* ordered Cd0.5Zn0.5SiAs2 [No. 82]: r²SCAN for the defects, against the other code's G0W0 band edges p-type pinning level above the G0W0 valence band edge 0.32 eV, n-type Fermi-level limit below the G₀W₀ conduction band edge 0.10 eV
* Ag12 Cd6 Mo1 Se12 Si1 Sn4 Te12 [No. 5]: HSE06 theoretical band gap 0.56 eV
* rutile germanium oxide [No. 136]: evGW0 from r²SCAN minimum direct band gap (evGW0) 4.78 eV; vs observed: band gap = 4.68 eV (rutile, 10 K, optical absorption)
* Ca2Zr3O8 [P-1], (02-1) surface: r2SCAN surface energy 0.89 J m⁻²
* SrB3C3 clathrate: r2SCAN shear modulus 169 GPa, modulus of elasticity 407 GPa
* H3 In2 O6 Tl1 [No. 31]: HSE06+D3 ΔEf -1.27 eV per atom
* Be18 Hf18 Te18 Ti1 [No. 25]: r²SCAN+rVV10 bulk modulus 57 GPa
* Lu14 O47 Si14 [No. 1]: r2SCAN average volume per atom 12.8 Å3/atom
* Bi18 In5 O1 Zr30 [No. 162]: r2SCAN mass density 9.54 g/cm³, E_compound − E_competing phases 53 meV atom⁻¹, energy of cohesion 4.71 eV per atom, total density of states (TDOS) at EF 0.47 per eV per atom
* AcI3 (actinium triiodide) [No. 194]: r²SCAN+rVV10 average volume per atom 53.0 Å3/atom
* Ca1 Mg4 O5 [No. 12]: HSE06 theoretical direct gap Eg^dir 6.08 eV
* Rh2ZnGa [Fm-3m], (331) surface: r2SCAN work function φ 4.61 eV
* Ta2Si (ditantalum silicide) [No. 140], (101) facet: r2SCAN work function φ 3.98 eV
* Al1 Cu1 Li1 (01-12) surface [No. 156]: r2SCAN surface energy 1.15 J m⁻²
* InGa3(BO3)4 [C2/c]: r²SCAN+rVV10 total magnetic moment per atom 0.00 μ_B/atom
* Al1 Hg2 Ni2 Rh3 Zn3 [No. 107]: r2SCAN average volume per atom 14.2 Å3/atom